r2SCAN+rVV10 gives NbNi2 (space group Immm) (+1.2% biaxial strain in the (001) plane) a density of states within about 0.2 eV of the Fermi level of 0.687 states/eV per atom, a mean Fermi velocity of 3.850 10⁵ m/s, an energy relative to the unstrained cell of 3.973 meV/atom and a mean in-plane stress, positive in tension of 4.194 GPa.

r2SCAN+D3(BJ)-ATM gives cadmium zirconate (space group Pnma) a mean electron mass of 0.37 electron masses.

DFT (r2SCAN) predicts that Co8Al3C (space group P422) has a lowest optical phonon at the zone centre (negative if imaginary) of -53.34 cm⁻¹.

DFT (r2SCAN) predicts that ordered Mo0.5W0.5S3 (space group P4/n) (remark: doubtful: it relaxed to a cell whose proportions differ from the given one's by over 8%; without LO-TO splitting) has a top optical phonon of 560 cm⁻¹.

DFT (r2SCAN) gives Ti2TaNbGe2 (space group P-4m2) (on the lattice of Sc2TaNbGe2) a mean distance to the nearest neighbour of 2.737 Å and a mean distance from the Ti site to its 5 nearest neighbours of 2.812 Å.

DFT (LDA) predicts that MoCu2Ni (space group P4/mmm) has an energy of formation of 0.39 eV per atom.

DFT (r2SCAN) predicts that strontium yttrium oxide (space group Cmcm) has a theoretical band gap of 3.68 eV. In the lab, SrY2O4 (Pnma) shows a band gap of 6.1 eV (vacuum-ultraviolet reflectance).

MS0 gives CoRh2Pt (space group I-4m2) a net moment of 0.66 μB per atom.